Compound	Space group	System	Functional	Mean atomic volume [Å3/atom]	experiment
t-HfO2	-	-	PET-OMat-S (machine-learned potential)	11	HfO2 (P21/c): volume = 11.53 Å³/atom (diffraction)
MgZnO2	I-42d	-	rigid-ion Morse (force field)	12	-
O6Sr2TiZr	P4/mcc, No. 124	-	rigid-ion Morse (force field)	13	-
Cu2InAlO4	C2/m	-	PBE+U	12	-
AgCs2F6Ga	Fm-3m, No. 225	-	GGA-PBE	18	-
Co3NiSi8	Pm-3m, No. 221	8 GPa	GGA-PBE	12	-
Sb4SeTe5	Cm, No. 8	2 GPa	r2SCAN+rVV10	30	-
Hg2STe	P-4m2, No. 115	-0.5% biaxial strain parallel to (001)	GGA-PBE	32	-
GeSi7	P-43m	-	GFN1-xTB (tight binding)	22	-
O6Ta2Zn	C2/m, No. 12	15 GPa	GGA-PBEsol	11	O6Ta2Zn (Pbcn) at ambient pressure: volume = 11.32 Å³/atom (diffraction)
TiSn3S4Se4	P3m1	+1.5% biaxial strain in the (0001) plane	SevenNet-0+D3(BJ) (machine-learned potential)	23	-
KO3Sb	Pnma, No. 62	-1.2% biaxial strain parallel to (100)	PET-OMAD-S (machine-learned potential)	12	unstrained KO3Sb (R-3): volume = 15.11 Å³/atom (diffraction)